Simulation summary

- stannite-type Cu2S4SnZn, +1.5% uniaxial strain along [100]: HSE06 hybrid DFT cell volume per atom 20.3 A^3/atom [measured: unstrained Cu2S4SnZn (I-4): volume = 20.02 Å³/atom (293 K, diffraction)]
- Y6AsPSe4 (C2/m): HSE06 hybrid DFT cell volume per atom 23.7 A^3/atom
- cubic Ca2HgPb intermetallic (#225): HISS+SOC cell volume per atom 28.7 A^3/atom
- orthorhombic AgH2I4Rb (#23): DFT (PBEsol) cell volume per atom 33.0 A^3/atom
- rhombohedral Cd2Hg2ZnSe5 (cadmium mercury zinc selenide) (#160), +1.2% biaxial strain in the (10-10) plane: r2SCAN0 cell volume per atom 27.8 A^3/atom
- Mo2Ru (P4/mmm): PET-MAD-S 1.6 (machine-learned potential) cell volume per atom 15.0 A^3/atom
- hexagonal Ti6Zn2C (titanium zinc carbide) (#189): GAM cell volume per atom 15.0 A^3/atom
- rhombohedral CsRbSn2Br6 (cesium rubidium tin bromide) (#155): HSE06 hybrid DFT cell volume per atom 39.2 A^3/atom
- rhombohedral CsSScSe (#160): HSE06 hybrid DFT cell volume per atom 27.6 A^3/atom
- Ba2TaSnO6 (P4/mmm): DFT-LDA cell volume per atom 14.0 A^3/atom
- HfSSe (P3m1), -2% biaxial strain in the (0001) plane: HSE06+D3(BJ) cell volume per atom 21.7 A^3/atom
- VCr2 (Fd-3m): HSE06 hybrid DFT cell volume per atom 12.1 A^3/atom
- cubic O4SiZn2 (#227): AM05 cell volume per atom 9.7 A^3/atom [measured: O4SiZn2 (R-3): volume = 12.42 Å³/atom (diffraction)]
- monoclinic Sb2Se2Te (#8): PET-OMAD-S+D3(BJ) (machine-learned potential) cell volume per atom 26.4 A^3/atom [measured: Sb2Se2Te (R3m): volume = 28.79 Å³/atom (diffraction)]
- monoclinic ordered Mg0.75Zn0.25Se (#8): PBEsol+U cell volume per atom 25.1 A^3/atom
- monoclinic PbS (lead sulfide) (#11), at 1.5 GPa: r2SCAN meta-GGA cell volume per atom 28.6 A^3/atom [measured: PbS (Fm-3m) at ambient pressure: volume = 26.06 Å³/atom (250 K, diffraction)]
- tetragonal BaMn2Sn2 intermetallic (#139): PET-OMat-S (machine-learned potential) cell volume per atom 26.5 A^3/atom
- monoclinic Cl3H3S2SeZr3 (#8): MACE-MPA-0+D3(BJ) (machine-learned potential) cell volume per atom 18.2 A^3/atom
- orthorhombic BaYAgSe3 (barium yttrium silver selenide) (#63): DFT-LDA cell volume per atom 25.2 A^3/atom [measured: volume = 26.36 Å³/atom (diffraction)]
- Li2TiN2 (P-3m1), +1.2% uniaxial strain along [1-100]: LDA+U cell volume per atom 8.5 A^3/atom
- orthorhombic ordered PbS0.25Se0.75 (#47): DFT (PBEsol) cell volume per atom 27.7 A^3/atom
- tetragonal Hf2MoIn intermetallic (#123): r2SCAN meta-GGA cell volume per atom 20.0 A^3/atom
- orthorhombic InMgNO (#26): DFT (PBEsol) cell volume per atom 13.9 A^3/atom
- cubic La4O (lanthanum oxide) (#221): vdW-DF3-opt2 cell volume per atom 27.5 A^3/atom